{"compound": "tetragonal AuLa2O2", "space_group": "I4/mmm, #139", "method": "PBEsol", "resistivity at 300 K [μΩ cm]": 24.6}
{"compound": "Mo2Al3", "space_group": "P4/m", "method": "PBEsol", "resistivity at 300 K [μΩ cm]": 31.1}
{"compound": "cubic GeW7", "space_group": "Pm-3, #200", "method": "PBEsol", "resistivity at 300 K [μΩ cm]": 29.4}
{"compound": "tetragonal Pd5SiY", "space_group": "P4/mmm, #123", "method": "PBEsol", "resistivity at 300 K [μΩ cm]": 6.1}
{"compound": "tetragonal CuMgZr4", "space_group": "P4/mmm, #123", "method": "r2SCAN", "resistivity at 300 K [μΩ cm]": 65.7}
{"compound": "hexagonal Ag4V3", "space_group": "P6/mmm, #191", "system": "on the lattice of V3Pd4", "method": "r2SCAN", "resistivity at 300 K [μΩ cm]": 46.6}
{"compound": "orthorhombic MoNiRuW", "space_group": "Pmmm, #47", "method": "PBEsol", "resistivity at 300 K [μΩ cm]": 13.3}
{"compound": "orthorhombic Al3TaTi2", "space_group": "Cmmm, #65", "method": "r2SCAN", "resistivity at 300 K [μΩ cm]": 18.2}
{"compound": "Ti3Mo2Zn", "space_group": "Cmmm", "method": "r2SCAN", "resistivity at 300 K [μΩ cm]": 30.5}
{"compound": "hexagonal MoN4V3", "space_group": "P-6m2, #187", "method": "r2SCAN", "resistivity at 300 K [μΩ cm]": 10.7}
{"compound": "cubic V4WZr", "space_group": "F-43m, #216", "system": "on the lattice of TiV4W", "method": "r2SCAN", "resistivity at 300 K [μΩ cm]": 113.3}
{"compound": "trigonal Ga2Ir2MgY", "space_group": "P-3m1, #164", "method": "PBEsol", "resistivity at 300 K [μΩ cm]": 28.1}
{"compound": "tetragonal CaGePt2Ti", "space_group": "I-4m2, #119", "method": "r2SCAN", "resistivity at 300 K [μΩ cm]": 47.9}
{"compound": "rhombohedral C2LuTa", "space_group": "R-3m, #166", "method": "PBEsol", "resistivity at 300 K [μΩ cm]": 20.8}
{"compound": "rhombohedral CIrV2", "space_group": "R3m, #160", "method": "PBEsol", "resistivity at 300 K [μΩ cm]": 21.1}
{"compound": "NbPd6Zn", "space_group": "P4/mmm", "method": "PBEsol", "resistivity at 300 K [μΩ cm]": 19.5}
{"compound": "orthorhombic Rh3Zn", "space_group": "Pmmm, #47", "method": "r2SCAN", "resistivity at 300 K [μΩ cm]": 16.9}
{"compound": "tetragonal Nb3W5", "space_group": "P4/mmm, #123", "method": "r2SCAN", "resistivity at 300 K [μΩ cm]": 5.8}
{"compound": "rhombohedral AsLa2Se", "space_group": "R-3m, #166", "method": "r2SCAN", "resistivity at 300 K [μΩ cm]": 19.5}
{"compound": "hexagonal GeHf", "space_group": "P63/mmc, #194", "system": "started as wurtzite", "method": "r2SCAN", "resistivity at 300 K [μΩ cm]": 22.9, "measured": "GeHf (Pnma): resistivity 160 μΩ cm (polycrystal, 293 K, four-probe)"}
{"compound": "trigonal Lu3SSb2", "space_group": "P-3m1, #164", "system": "on the lattice of Sc3Sb2S", "method": "PBEsol", "resistivity at 300 K [μΩ cm]": 25.1}
{"compound": "tetragonal CuIr", "space_group": "P4mm, #99", "method": "PBEsol", "resistivity at 300 K [μΩ cm]": 16.8}
{"compound": "cubic RhSnZn", "space_group": "F-43m, #216", "method": "r2SCAN", "resistivity at 300 K [μΩ cm]": 12.4}
{"compound": "orthorhombic Al4CoCu2Ir", "space_group": "Cmm2, #35", "method": "PBEsol", "remark": "doubtful", "resistivity at 300 K [μΩ cm]": 23.4}